Formula, Space group, Theory, Theoretical electronic band gap Eg with SOC included [eV], measured
Li3Ce2PaSe6, C2/m, r2SCAN meta-GGA, 0.00, -
NSbTi2, "P6_3/mmc, #194", r2SCAN meta-GGA, 0.00, -
YIrAl5 intermetallic, "P4/mmm, #123", r2SCAN meta-GGA, 0.00, -
TiCuSn, P63/mmc, r2SCAN meta-GGA, 0.00, -
Pd4Au4Sn, I4/mmm, r2SCAN meta-GGA, 0.00, -
Y6NiIr5 intermetallic, "Cmmm, #65", r2SCAN meta-GGA, 0.00, -
RuInSn2 intermetallic, "Cmcm, #63", r2SCAN meta-GGA, 0.00, -
titanium tantalum sulfide (TiTa2S4), "C2/m, #12", r2SCAN meta-GGA, 0.00, -
Ni14PtCu intermetallic, "Amm2, #38", r2SCAN meta-GGA, 0.00, -
In2GaSn intermetallic, "Fm-3m, #225", r2SCAN meta-GGA, 0.00, -
tungsten telluride (WTe2), "Pmn2_1, #31", r2SCAN+rVV10, 0.00, "WTe2 (6-layer polytype, Pmn21): band gap 0.03 eV (film, doped, 2 layers, 10 K, ARPES)"
TaNbRhAu intermetallic, "P4mm, #99", r2SCAN meta-GGA, 0.00, -
YbNiIn2 intermetallic, "Cmcm, #63", r2SCAN meta-GGA, 0.00, -
Y2IrGa, P4/mmm, r2SCAN meta-GGA, 0.00, -
Ac3Cu2CoO9, P-3m1, r2SCAN+U, 0.00, -
ZrAuAl2 intermetallic, "Cmcm, #63", r2SCAN meta-GGA, 0.00, -
SrPd2InSn intermetallic, "P4/nmm, #129", r2SCAN meta-GGA, 0.00, -
Y3RhPt8 intermetallic, "R3m, #160", r2SCAN meta-GGA, 0.00, -
barium platinum boride (BaPt4B), "P6/mmm, #191", r2SCAN meta-GGA, 0.00, -
Ba8Pd4Pt intermetallic, "R-3m, #166", r2SCAN meta-GGA, 0.00, -
C3P3Ta2V4, "C2/c, #15", r2SCAN meta-GGA, 0.00, -
Sc3MnAl3Sn2, P-62m, r2SCAN meta-GGA, 0.00, -
Y4Ag3Sn intermetallic, "I4/mmm, #139", r2SCAN meta-GGA, 0.00, -
HfTiMn2, P4/mmm, r2SCAN meta-GGA, 0.00, -
strontium calcium platinum boride (SrCa2Pt7B2), "R-3m, #166", r2SCAN meta-GGA, 0.00, -
protactinium titanium sulfide (Pa8TiS17), "C2/m, #12", r2SCAN meta-GGA, 0.00, -
francium manganese selenide (FrMn5Se8), "C2/m, #12", r2SCAN meta-GGA, 0.00, -
Ta2Mn3Ru intermetallic, "P6_3/mmc, #194", r2SCAN meta-GGA, 0.00, -
Ag2Al3HfNiZr2, "Amm2, #38", r2SCAN meta-GGA, 0.00, -
Ta3Zn4, I4/mmm, r2SCAN meta-GGA, 0.00, -
yttrium tin selenide (YSnSe), "P4/nmm, #129", HSE06 hybrid DFT, 0.00, -
Bi3OTe3, "P6_3/m, #176", r2SCAN+rVV10, 0.00, -